Calculated properties

NaPt3O4 (Pm-3n), N substituting for O, 1 in 16 | HSE06 | D(E) averaged from about 0.4 eV below to about 0.4 eV above EF 0.175 states/eV per atom
ordered InCl0.25I0.75 (Cmmm) | r²SCAN50 | calculated widest gap in the density of states around EF 3.396 eV | calculated E_gap (HOMO-LUMO) 3.396 eV
TaMoN2(11-20) slab (P-6m2), film 4.3 angstroms in thickness | HSE06 | calculated energy band gap 0.00 eV
IrRhNi2 (P4mm) | PBEsol | a-axis lattice constant 2.652 Å | unit cell dimension c 6.921 Å
La3Rh2In3(10-10) slab (P-62m), film 19.8 angstroms in thickness | r²SCAN+SOC (remark: doubtful: it includes the strain energy of another functional's geometry) | surface energy σ 0.99 J m⁻²
Ir7Al (Fm-3m), neutral Ir-on-Al antisite (Ir_Al), 32-atom cell, Al-rich growth conditions | PBEsol | energy of formation 2.12 eV
Sn3Si4Ge7 (R3), substitutional As on the Ge site (As_Ge) (site 2 of 3), 1 in every 14 substituted | HSE06 (remark: doubtful: differences from other cells or methods may come from unequal k-meshes, smearings or other settings) | substitutional energy 0.86 eV
AlAsO4 (Cmmm) | r2SCAN | direction-averaged hole mass mh (harmonic mean) 1.278 mₑ
ReTe2, film with its surfaces parallel to the (001) planes, approximately 13 Å thick, with Se on the outermost Te sites | PBEsol | calculated energy band gap 0.00 eV
Ca2VO3 (C2/m), neutral vacancy on the Ca sublattice (v_Ca), supercell size: 48 atoms | PBEsol (remark: doubtful) | net magnetic moment of the simulation cell (spin only) 0.305 μ_B | largest on-site spin moment 2.020 μ_B
CaCu3S3 (R-3), neutral S self-interstitial (S_i), 28-atom simulation cell, with respect to the elemental phases | SevenNet-l3i5 (machine-learned potential) | energy of formation 0.97 eV
Mg3Zr4 (P63/m) | HSE06 | D(E) averaged from about 0.4 eV below to about 0.4 eV above EF 0.635 states/eV per atom
3R-CuGaO2, substitutional Na on the Ga site (Na_Ga), doped with 25% sodium | CAM-B3LYP (remark: doubtful) | calculated widest gap in the density of states around EF 1.831 eV [lab value: undoped CuGaO2 (R-3m): band gap = 2.55 eV (powder, optical absorption)]
CoPtNi2(100) slab (I-4m2), film 7.2 angstroms in thickness | r2SCAN | average nearest-neighbour interatomic distance 2.497 Å | film thickness (nucleus to nucleus) 5.447 Å | shortest interatomic distance 2.474 Å
CaMg2Pd9 (P4/mmm), substitutional Au on the Pd site (Au_Pd) (site 3 of 4), 1 in every 18 substituted | AM05 | D(E) averaged from about 0.4 eV below to about 0.4 eV above EF 0.793 states/eV per atom
ordered Pb4SnS2.5Se2.5 (P-1) | HSE12s | calculated widest gap in the density of states around EF 0.285 eV | calculated E_gap (HOMO-LUMO) 0.285 eV
LiRuO3(11-20) slab (R3c), film 7.5 angstroms in thickness | MS-PBEl | D(E) averaged from about 0.2 eV below to about 0.2 eV above EF 0.491 states/eV per atom
Mn2Co3Si (Cmmm) | r2SCAN (remark: without LO-TO splitting) | top zone-centre optical mode 362 cm⁻¹
TiMnPtAl (F-43m) | r²SCAN+rVV10 | volume 13.5 Å³/atom
SrPo (Fm-3m) | r2SCAN | longitudinal wave velocity of the polycrystalline aggregate 3.066 km/s | aggregate shear-wave velocity VS 1.798 km/s | Debye temperature from elastic constants 173.1 K
La6BiSbO6 (Cm) | TM (remark: doubtful: it includes the strain energy of another functional's geometry) | mixing enthalpy with respect to C2/m La3BiO3 and C2/m La3SbO3 0.462 meV atom⁻¹
ordered In0.25Al0.75As (P3m1) | HSE06 | calculated lowest direct band-gap energy E_dir 1.919 eV
La2IrPd (P4/mmm) | HSEsol | D(E) averaged from about 0.2 eV below to about 0.2 eV above EF 0.391 states/eV per atom | avg. Fermi velocity vF 7.542 10⁵ m/s
Ga4Al3P7 (Imm2), neutral Al vacancy (site 2 of 2), 28-atom cell, from the pure elements | r²SCAN+D3(BJ)-ATM | energy of formation 5.35 eV